Tl2PbHfSe4 (C2/c): theory against experiment

### Volume
| source | value | notes |
|---|---|---|
| lab | 27.82 Å³/atom | 296 K, diffraction |
| r2SCAN+rVV10 | 27.96 Å³/atom | calculated |
| r²SCAN | 28.66 Å³/atom | calculated |